DFT results

With PBEsol, we obtain for Rh3Ga2Al in P4/mmm, #123 (same cell size and shape as Co3Ga2Al) (remark: without LO-TO splitting) a highest phonon wavenumber at q = 0 (without LO–TO splitting) of 453 cm⁻¹.
Calculations on SrEuIr4Ge4 in Cmmm, #65 with HSE06 yield a density of states within about 0.2 eV of the Fermi energy of 0.222 states/eV per atom, a near-E_F spin polarization of 7.24 %, a Hill shear modulus of 80.25 GPa, an aggregate Young's modulus Y (VRH) of 194.3 GPa, a highest spin moment of any atom of 6.945 μB and a ν_VRH of 0.210.
With vdW-DF-cx, we obtain for Ca2CuSi in Fm-3m, #225 a density of states within about 0.2 eV of the Fermi energy of 0.451 states/eV per atom and a mean Fermi velocity ⟨v_F⟩ of 5.100 10⁵ m/s.
Calculations on ordered GaP0.6Sb0.4 in I-4m2, #119 with PBEsol yield an electron effective mass m* of 0.06 m_e.
With MACE-MPA-0 (machine-learned potential), we obtain for B20 CoSi (+1.5% strain applied along the [111] axis) a volume of 10.8 A^3/atom.
Calculations on Hf3SnSe6Te2 in P2/m, #10 with mBEEF yield a density of states within about 0.4 eV of the Fermi energy of 0.148 states/eV per atom.
Calculations on TlSbTeO6 in P312 with r2SCAN yield an ε(0) of 10.3.
With PBEsol, we obtain for ScNi4Au in F-43m (+1.2% uniaxial strain along [111]) (remark: without LO-TO splitting) a highest phonon wavenumber at q = 0 (without LO–TO splitting) of 367 cm⁻¹.
With HSE06, we obtain for In5GaP5As in P3m1, #156 (remark: doubtful: it includes the strain energy of another functional's geometry) a formation energy per atom of -0.34 eV atom⁻¹.
Calculations on Cu3Sn in P63/mmc, #194 (under +2.25% shear between [1-100] and [11-20]) with HSE06 yield a density of states within about 0.2 eV of the Fermi energy of 0.195 states/eV per atom, a strain energy per atom of 0.246 meV/atom and a shear component of the stress tensor of 0.479 GPa.
With r2SCAN, we obtain for Sc3ZnAl2 in P4/mmm, #123 ((110) biaxial strain, ε = +1.5%) (remark: without LO-TO splitting) a highest phonon wavenumber at q = 0 (without LO–TO splitting) of 280 cm⁻¹.
With r²SCAN+D3(BJ), we obtain for Li2H6PtO6 in P-3 (-2.25% biaxial strain in the (0001) plane, other dimensions held) a strain energy per atom of 3.473 meV/atom and a mean in-plane stress σ_∥ (positive = tensile) of -3.638 GPa.
Calculations on ScInPbBr6 in P312, #149 with HSE06 (remark: without LO-TO splitting) yield a highest phonon wavenumber at q = 0 (without LO–TO splitting) of 225 cm⁻¹.
With PBEsol, we obtain for MgO in P3m1, #156 a volume of 11.9 A^3/atom. As measured, MgO (Fm-3m) has a volume of 9.28 Å³/atom (77 K, diffraction).
With LAK, we obtain for Mg4GeS2O3 in Cm, #8 a computed energy gap of 2.63 eV.
With PBEsol, we obtain for MgAl5 in P-62m (remark: doubtful) a density of states within about 0.2 eV of the Fermi energy of 0.422 states/eV per atom.
With HSEsol, we obtain for PtPdAgZn in Pmmm, #47 a computed energy gap of 0.00 eV.
Calculations on Co2Si in Fm-3m, #225 ((001) biaxial strain, ε = +2%) with OFR2 yield a net magnetic moment μ of 0.15 Bohr magnetons per atom.
Calculations on SrCaSb in I4/mmm with vdW-DF-C09 yield a volume of 33.3 A^3/atom.
With LDA, we obtain for FeGaGe in F-43m, #216 a volume of 14.3 A^3/atom.
With AM05, we obtain for Hg2SnSiAs4 in I-42m a volume of 26.2 A^3/atom.
With PET-OMAD-S (machine-learned potential), we obtain for RbTlO2 in R-3m, #166 an average κ_L at room temperature of 3.689 W/(m·K), a lattice thermal conductivity perpendicular to the c axis at room temperature of 4.153 W/(m·K), a lattice thermal conductivity κ_L along c at room temperature of 2.760 W/(m·K) and an average lattice thermal conductivity of the isotopically pure crystal at room temperature of 3.703 W/(m·K).
Calculations on Rb4AuI3 in Cmmm, #65 (pressurized to 4 GPa) with r2SCAN (remark: without LO-TO splitting) yield a highest phonon wavenumber at q = 0 (without LO–TO splitting) of 132 cm⁻¹.
Calculations on wurtzite InSb in P63mc, #186 ((0001) biaxial strain, ε = -3%) with r2SCAN yield a lattice strain Δd/d_0 of the (0001) planes of 1.525 %.
With PBEsol, we obtain for HfSiO4 in P4/nbm, #125 an ε(0) of 16.3. Measurements on HfSiO4 (amorphous) find a static permittivity of 11.
With PBEsol, we obtain for HfRu4Pt in F-43m, #216 (same cell size and shape as HfCo4Pt) a density of states within about 0.2 eV of the Fermi energy of 1.116 states/eV per atom.
Calculations on ZrHfMo in I4mm, #107 with PBEsol+DMFT yield a computed energy gap of 0.00 eV.
Calculations on B2 CoFe in Pm-3m, #221 with HLE17 yield a net magnetic moment μ of 2.33 Bohr magnetons per atom. Experimentally, it has a saturation moment per atom of 2.35 μB (CsCl type (B2), atomically ordered).
With MS2, we obtain for RbKAuAs in P21/m, #11 (-2.25% biaxial (010) strain at constant perpendicular cell length) a computed E_g (direct) of 1.100 eV.
Calculations on scheelite-type YVO4 in I41/a (-3% biaxial strain in the (100) plane) with PBEsol yield a computed energy gap of 2.62 eV. In the lab, unstrained YVO4 (I41/amd) shows a band gap of 3.8 eV.
With AM05, we obtain for Nb4TaC2N3 in P-6m2, #187 a volume of 10.8 A^3/atom.
Calculations on Au2Ag2SnSb in R3m with PBEsol (remark: without LO-TO splitting) yield a highest phonon wavenumber at q = 0 (without LO–TO splitting) of 156 cm⁻¹.